We ran r²SCAN+D3(BJ) on zirconium trisulfide (space group P2_1/m, no. 11) and found that its atomic volume is 20.8 Å³/atom.

When Fe6Co4NiPd (space group C2/m) is calculated with r²SCAN (remark: doubtful: it relaxed to a cell whose proportions differ from the given one's by over 8%), the enthalpy of formation is -0.11 eV per atom.

When Mg5Co (space group P4/mmm, no. 123) is calculated with r²SCAN, the calculated bandgap is 0.00 eV.

We ran r²SCAN on BaGeAs2O8 (space group C2/m, no. 12) (-2% biaxial strain in the (001) plane) (remark: without LO-TO splitting) and found that its highest Γ-point phonon frequency is 949 cm-1.

When Na2Li2BaP2 (space group R-3m, no. 166) is calculated with PBEsol, the enthalpy of formation is -0.67 eV per atom.

When W4Ru (space group I4/m, no. 87) is calculated with PET-OMAD-S (machine-learned potential) (remark: without LO-TO splitting), the highest Γ-point phonon frequency is 195 cm-1.

When Pd4Zn2CdSn (space group P4/mmm, no. 123) is calculated with PET-OMAD-S (machine-learned potential) (remark: doubtful: it relaxed to a cell whose proportions differ from the given one's by over 8%), the B_0 is 135 GPa.

We ran PBEsol+SOC on Ta2Al5Co (space group Cmmm, no. 65) (remark: not the ground state) and found that its calculated bandgap is 0.00 eV.

We ran BLYP on Ni2CuIn (space group P4/mmm) (on the lattice of Pd2CuIn) and found that its average DOS within approximately ±0.2 eV of the Fermi level is 0.506 states/eV per atom, its mean carrier speed at the Fermi energy is 3.323 10⁵ m/s and its largest local spin magnetic moment μ_spin is 0.000 Bohr magnetons.

When Co2AlGe2 (space group P-3m1, no. 164) (-2% biaxial strain in the (0001) plane) is calculated with PBEsol (remark: without LO-TO splitting), the highest Γ-point phonon frequency is 386 cm-1.

When Mg3Sc4Zr (space group P4/mmm) is calculated with PET-OMat-S (machine-learned potential), the Hill shear modulus is 27.71 GPa, the E_Hill is 70.46 GPa, the elastic stiffness coefficient c11 is 92.18 GPa, the elastic stiffness coefficient c12 is 17.14 GPa, the elastic stiffness coefficient c13 is 43.89 GPa and the elastic stiffness coefficient c33 is 68.54 GPa.

When MnFe5 (space group F-43m, no. 216) (at 5 GPa) is calculated with PBEsol, the lowest zone-center optical phonon frequency (negative if imaginary) is 159.7 cm-1.

We ran HSE06 on YPd2Al (space group P63/mmc) (at 3 GPa) and found that its atomic volume is 18.3 Å³/atom.

When Ta4ZnGeC2 (space group P-6m2) is calculated with PBEsol, the lowest zone-center optical phonon frequency (negative if imaginary) is 64.03 cm-1, the phonon contribution to the basal-plane electrical resistivity at 300 K is 48.23 μΩ-cm, the phonon resistivity ρ_ph parallel to c at T = 300 K is 68.87 μΩ-cm, the electron-phonon coupling parameter is 0.656 and the electron mean free path at 300 K is 4.093 nm.

We ran rMS-RPBEl on BaCdS2 (space group R-3m, no. 166) and found that its electron effective mass m* is 0.44 m_0.

We ran PBEsol on InGa2AlAs4 (space group I-42m, no. 121) and found that its lowest zone-center optical phonon frequency (negative if imaginary) is 64.82 cm-1.

When Mo2Co3Ni (space group P-6m2, no. 187) is calculated with HSE12 (remark: doubtful), the atomic volume is 13.6 Å³/atom.

When Sc3AlN4 (space group R-3m, no. 166) (+1% biaxial strain in the (0001) plane) is calculated with r²SCAN, the atomic volume is 10.8 Å³/atom.

When cubic titanium trialuminide is calculated with SevenNet-l3i5 (machine-learned potential), the lowest zone-center optical phonon frequency (negative if imaginary) is 219.2 cm-1.

When YRuO3 (space group Pnma, no. 62) (+0.8% biaxial strain in the (010) plane) is calculated with PBEsol, the atomic volume is 11.3 Å³/atom.

Experiment gives CaZrF6 (Fm-3m) a highest zone-centre phonon of 637 cm⁻¹ (powder, 295 K, micro-Raman). When cubic calcium hexafluorozirconate (space group Fm-3m, no. 225) is calculated with HSE06 (remark: without LO-TO splitting), the highest Γ-point phonon frequency is 629 cm-1.

We ran TM on K2CdO2 (space group I4/mmm, no. 139) (remark: doubtful) and found that its m_h* (harmonic average over directions) is 2.328 m_0.

When ZrTiZnGa (space group I-4m2) is calculated with PET-MAD-S 1.6 (machine-learned potential), the elastic stiffness coefficient c44 is 83.42 GPa, the Hill-averaged Poisson ratio is 0.281, the polycrystalline longitudinal sound velocity is 5.132 km/s, the transverse wave speed c_T in a polycrystalline solid is 2.831 km/s and the Debye temperature derived from elastic moduli is 365.9 K.

When La4PAsBiSb (space group P2/m, no. 10) is calculated with r²SCAN, the average DOS within approximately ±0.2 eV of the Fermi level is 0.086 states/eV per atom.